We ran PET-OMat-S (machine-learned potential) on WP in P-6m2, No. 187 and found that its elastic tensor component C$_{44}$ is 170.5 GPa, its Poisson's ratio (Voigt–Reuss–Hill average) is 0.241, its isotropic aggregate V$_P$ is 5.907 km/s, its transverse sound velocity v$_t$ of the polycrystalline aggregate is 3.451 km/s and its elastic-constant Debye temperature T$_D$ is 466.2 K. As measured, WP (Pnma) has a Debye temperature of 472 K (single crystal, calorimetric, low-temperature specific heat).
We ran TPSS on PdPt$_3$GeSi$_3$ in Pm, No. 6 (-0.5% biaxial strain in the (100) plane) and found that its electronic DOS in a window of about ±0.2 eV centered on the Fermi energy is 0.250 states/eV per atom.
We ran PBEsol on NbCr3C4 in Pmmm (on the lattice of VCr3C4) and found that its total magnetic moment per atom is 0.23 μ_B/atom.
We ran PET-OMat-S (machine-learned potential) on NiCo$_2$FeB$_2$ in Fmm2, No. 42 (-2% biaxial strain in the (100) plane) and found that its ΔE vs. the undeformed cell is 8.940 meV atom⁻¹ and its mean in-plane stress σ$_∥$ (positive = tensile) is -8.291 GPa.